DFT results

r2SCAN gives Au1 La1 Se2 (C2/m, monoclinic) (-1% (001) biaxial strain) (remark: without LO-TO splitting) a highest-frequency Γ mode without LO–TO splitting of 233 1/cm.
HSE06 predicts that HfRh2Co (P4/mmm) (remark: without LO-TO splitting) has a highest-frequency Γ mode without LO–TO splitting of 227 1/cm.
r2SCAN gives AgMn2GaTe4 (I-42m) (on the lattice of AgZn2GaTe4) (remark: without LO-TO splitting) a highest-frequency Γ mode without LO–TO splitting of 213 1/cm.
r2SCAN predicts that Sc2Mg (Cmcm) (remark: without LO-TO splitting) has a highest-frequency Γ mode without LO–TO splitting of 264 1/cm.
PBEsol gives Ba2 O5 Y2 (C2/m, monoclinic) (under uniaxial strain of -1.5% in the [100] direction) (remark: without LO-TO splitting) a highest-frequency Γ mode without LO–TO splitting of 509 1/cm.
PET-OMAD-S (machine-learned potential) gives HfSiSe (P4/nmm) (remark: without LO-TO splitting) a highest-frequency Γ mode without LO–TO splitting of 332 1/cm.
PBEsol gives CaZnOTe (P63mc) (remark: without LO-TO splitting) a highest-frequency Γ mode without LO–TO splitting of 573 1/cm.
PET-OMAD-S (machine-learned potential) gives ordered Sn₀.₂₅Si₀.₂₅Ge₀.₅ (P-4m2, tetragonal) (remark: without LO-TO splitting) a highest-frequency Γ mode without LO–TO splitting of 357 1/cm.
Experimentally, C1 O3 Sr1 (Pnma) has a highest zone-centre phonon of 1546 cm⁻¹ (298 K, Raman spectroscopy). SevenNet-0 (machine-learned potential) gives C1 O3 Sr1 (Imm2, orthorhombic) (remark: without LO-TO splitting) a highest-frequency Γ mode without LO–TO splitting of 1378 1/cm.
r2SCAN+D3(BJ) predicts that HOF (P212121) (at 4 GPa) (remark: without LO-TO splitting) has a highest-frequency Γ mode without LO–TO splitting of 3369 1/cm.
HSEsol predicts that Cu1 Ge1 Ti2 (P4/mmm, tetragonal) (biaxially strained by +1% in the (001) plane, cell otherwise fixed) (remark: doubtful: differences from other cells or methods may come from unequal k-meshes, smearings or other settings; without LO-TO splitting) has a highest-frequency Γ mode without LO–TO splitting of 336 1/cm.
PET-MAD-S 1.6 (machine-learned potential) gives Cu1 S2 Sc1 (P3m1, trigonal) (remark: without LO-TO splitting) a highest-frequency Γ mode without LO–TO splitting of 367 1/cm.
Stillinger-Weber (force field) gives Cd1 S1 Se2 Zn2 (Cm, monoclinic) (remark: without LO-TO splitting) a highest-frequency Γ mode without LO–TO splitting of 432 1/cm.
PBEsol predicts that RhPt2Sn (P4/mmm) (-2.4% uniaxial strain along [110]) (remark: without LO-TO splitting) has a highest-frequency Γ mode without LO–TO splitting of 214 1/cm.
EAM (force field) gives Au3 Cu5 (Cmmm, orthorhombic) (under 9 GPa) (remark: without LO-TO splitting) a highest-frequency Γ mode without LO–TO splitting of 241 1/cm.
PBEsol predicts that Fe3NiB2 (Fmm2) (remark: without LO-TO splitting) has a highest-frequency Γ mode without LO–TO splitting of 562 1/cm.